{"compound": "barium palladium silicide Ba2Pd2Si", "space_group": "Fdd2, orthorhombic", "method": "DFT-r2SCAN", "calculated electronic band gap [eV]": 0.0}
{"compound": "IrSi3P3", "space_group": "Cm, monoclinic", "method": "an optimally tuned hybrid with spin-orbit coupling", "calculated electronic band gap [eV]": 1.8, "measured": "smallest direct gap 1.8 eV (powder, diffuse reflectance)"}
{"compound": "LiMnN", "space_group": "P4/nmm", "method": "DFT-HSE06", "calculated electronic band gap [eV]": 1.9}
{"compound": "cesium gold phosphide CsAuP", "space_group": "C2/m, monoclinic", "method": "HSE06 with spin-orbit coupling", "calculated electronic band gap [eV]": 0.8}
{"compound": "ScNHI", "space_group": "Cmcm, orthorhombic", "method": "r2SCAN+rVV10", "calculated electronic band gap [eV]": 2.0}
{"compound": "Mg4NF5", "space_group": "Cmmm, orthorhombic", "method": "DFT-HSE06", "calculated electronic band gap [eV]": 5.5}
{"compound": "CeZnAsN", "space_group": "P4/nmm, tetragonal", "method": "DFT-HSE06", "calculated electronic band gap [eV]": 0.8}
{"compound": "Cs2GeCl6 (caesium hexachlorogermanate)", "space_group": "Fm-3m, cubic", "method": "DFT-HSE06", "calculated electronic band gap [eV]": 3.5}
{"compound": "HT-Li3InBr6", "method": "r2SCAN+rVV10", "calculated electronic band gap [eV]": 3.2}
{"compound": "lutetium platinum chloride Lu6PtCl10", "space_group": "P-1, triclinic", "method": "DFT-HSE06", "calculated electronic band gap [eV]": 1.4}
{"compound": "silver magnesium chloride AgMgCl3", "space_group": "Cmcm, orthorhombic", "method": "DFT-r2SCAN", "calculated electronic band gap [eV]": 3.5}
{"compound": "Ba-Pb-Sn-Bi compound BaPbSnBi", "space_group": "Pmmm, orthorhombic", "method": "r2SCAN+rVV10", "calculated electronic band gap [eV]": 0.0}
{"compound": "LuHfO3F", "space_group": "P21, monoclinic", "method": "DFT-HSE06", "calculated electronic band gap [eV]": 5.8}
{"compound": "lutetium aluminum fluoride LuAlF6", "space_group": "R-3, rhombohedral", "method": "DFT-HSE06", "calculated electronic band gap [eV]": 10.0}
{"compound": "Li-Zr-Cu compound LiZrCu2", "space_group": "Fm-3m, cubic", "method": "DFT-r2SCAN", "calculated electronic band gap [eV]": 0.0}
{"compound": "Sc(CO3)F", "space_group": "Pmma, orthorhombic", "method": "an optimally tuned hybrid", "calculated electronic band gap [eV]": 7.8}
{"compound": "KPt7(CN)15", "space_group": "C2, monoclinic", "method": "DFT-r2SCAN", "calculated electronic band gap [eV]": 3.2}
{"compound": "GeCl2 (germanous chloride)", "space_group": "P-3m1, trigonal", "method": "r2SCAN+rVV10", "calculated electronic band gap [eV]": 2.6}
{"compound": "rubidium gold chloride Rb4AuCl3", "space_group": "P4/mmm, tetragonal", "method": "r2SCAN+rVV10", "calculated electronic band gap [eV]": 2.7}
{"compound": "LiMoSbO6", "space_group": "Pbcn, orthorhombic", "method": "DFT-HSE06", "calculated electronic band gap [eV]": 3.0}
{"compound": "RbGeCl3", "space_group": "P-3m1", "method": "DFT-HSE06", "calculated electronic band gap [eV]": 4.8, "measured": "RbGeCl3 (P21/m): optical gap 3.9 eV (powder, UV-visible absorption edge)"}
{"compound": "sodium scandium titanium oxide NaScTi2O6", "space_group": "Pmn21, orthorhombic", "method": "DFT-HSE06", "calculated electronic band gap [eV]": 4.3}
{"compound": "WOBr3 (tungsten(V) oxytribromide)", "space_group": "P-1, triclinic", "system": "start: r²SCAN", "method": "GW (G0W0 from r2SCAN)", "calculated electronic band gap [eV]": 1.3}
{"compound": "Ar2Hg", "space_group": "P-3m1, trigonal", "method": "DFT-HSE06", "calculated electronic band gap [eV]": 2.1}